A neutral missing Mo atom in rhombohedral Ti2Mo2C3 [R-3m, No. 166] (28-atom simulation cell) was studied in r2SCAN+D3(BJ)-ATM, where its D(E) averaged from about 0.4 eV below to about 0.4 eV above E_F equals 0.359 states/eV per atom.
Within HSE12s, a Ge dopant on a Ga site (4-fold site) in orthorhombic CaCoGa4 [Cmcm, No. 63] (with 12.5% germanium) is found to have a D(E) averaged from about 0.4 eV below to about 0.4 eV above E_F of 0.334 states/eV per atom.
tetragonal Zr4CoAg(101) [P4/mcc, No. 124] (6.2 Å thick) was studied in r2SCAN meta-GGA, where its surface energy equals 1.7 J m⁻².
orthorhombic Nb2CuSi2(100) [Immm, No. 71] (3.7 Å thick) was studied in DFT (PBEsol), where its D(E) averaged from about 0.2 eV below to about 0.2 eV above E_F equals 1.041 states/eV per atom.
A neutral Bi vacancy (4-fold site) in HfZr2Ni4Bi4 [Fmm2] (33-atom cell) was studied in r2SCAN meta-GGA, where its calculated highest occupied to lowest unoccupied eigenvalue gap equals 0.000 eV.
Ruddlesden-Popper Sr2TiO4(100) [I4/mmm, No. 139] (5.8 Å thick) was studied in HSE06 hybrid DFT, where its calculated bandgap equals 3.3 eV. Measurements on bulk Sr2TiO4 (I4/mmm) find a band gap of 3.52 eV (powder, 295 K, diffuse reflectance).
tetragonal Ti2NbGe2(100) [P4/mbm, No. 127] (6.8 Å thick) was studied in r2SCAN meta-GGA, where its surface energy equals 2.4 J m⁻².
Within optPBE-vdW, orthorhombic Sc3CP(110) [Cmcm, No. 63] (6.6 Å thick) (remark: doubtful: it includes the strain energy of another functional's geometry) is found to have a surface energy of 1.7 J m⁻².
triclinic AlGa3P2As2 [P-1, No. 2] was studied in HSE06 hybrid DFT, where its avg. distance from Al to its 4 NNs equals 2.444 Å.
Within r2SCAN+rVV10, a neutral Ti antisite on the Rh site (site 1 of 2) in tetragonal Ti2FeRh2CuAl2 [P-4m2, No. 115] (32-atom simulation cell) is found to have a D(E) averaged from about 0.4 eV below to about 0.4 eV above E_F of 0.434 states/eV per atom, a spin polarization around the Fermi energy of -11.64 %, a total spin magnetic moment of the cell of 3.166 μ_B and a largest on-site spin moment of 1.345 μ_B.
A neutral missing Sb atom in monoclinic Au3InSbBi [P2_1/m, No. 11] (24-atom simulation cell) was studied in r2SCAN meta-GGA, where its D(E) averaged from about 0.4 eV below to about 0.4 eV above E_F equals 0.406 states/eV per atom.
The (100) surface of Sc2Pt2In [P4/mbm] (11.3 Å film) was studied in r2SCAN meta-GGA, where its surface energy equals 1.5 J m⁻².